Calculated properties

LDA predicts that the (010) surface plane of GeSi$_{4}$C [Imm2, no. 44] (7.2 Å thick film) has a N(E) within ~0.2 eV of E$_{F}$ of 0.227 states/eV per atom.
r2SCAN gives O-site F in stishovite (SiO$_{2}$) [P4$_{2}$/mnm, no. 136] (substituted fraction x = 1/16) an a of 4.263 angstrom, a cell length c of 2.690 angstrom, an average distance from the impurity site to the 3 nearest atoms of 1.986 angstrom and a relative variation of the volume per atom of 4.530 %.
PBE gives the (10$\bar{1}$0) surface plane of delta-SnAu [P6$_{3}$/mmc, no. 194] (15.0 Å thick film) a workfunction of 4.17 eV.
HSE06@PBE predicts that alpha-CsHF2 [I4/mcm] has a theoretical band gap E$_{g}$ of 8.75 eV.
PBE predicts that the (001) surface plane of Al$_{3}$Ag$_{2}$ [C2/m, no. 12] (10.0 Å thick film) has a mean nearest-neighbour distance of 2.676 angstrom, a height difference between the highest and lowest nuclei in the film of 8.266 angstrom and a separation of the closest pair of atoms of 2.647 angstrom.
PBEsol predicts that the (110) surface of beta-Sn [I41/amd] (8.2 Å film) has a γ$_{surf}$ of 0.66 J m⁻². In experiments on Sn (I41/amd), the mean surface energy is 0.685 J/m² (solid-vapour, at the melting point).
PBEsol predicts that the (0001) surface plane of ilmenite-type SnCaO$_{3}$ (20.3 Å thick film) has a γ$_{surf}$ of 0.85 J m⁻².
PBE predicts that B1 NaF has an average electron effective mass of 0.57 m_e.
PBEsol predicts that a (100)-oriented slab of Ni$_{5}$Pd (~8 Å slab cut parallel to {110} of the cubic parent structure, with Mn occupying the outermost Ni sites) has a N(E) within ~0.2 eV of E$_{F}$ of 0.884 states/eV per atom, a spin polarization around the Fermi energy of -52.91 % and a largest local spin magnetic moment μ$_{spin}$ of 3.611 μ_B.
LDA gives ordered CuIn$_{0.5}$Ga$_{0.5}$O$_{2}$ [P$\bar{3}$m1, no. 164] (remark: doubtful: it includes the strain energy of another functional's geometry) a formation energy from the elements of -1.36 eV per atom.
PBEsol gives the (11$\bar{2}$0) surface plane of ordered Mg$_{0.5}$Zn$_{0.5}$O [P3m1, no. 156] (9.8 Å thick film) a theoretical band gap E$_{g}$ of 2.06 eV. Experiment gives Mg0.5Zn0.5O (alloy, P63mc) a band gap of 4.5 eV (film).
PBEsol gives the (110) surface plane of CsCl-type YAg (7.6 Å thick film) a γ$_{surf}$ of 1.14 J m⁻².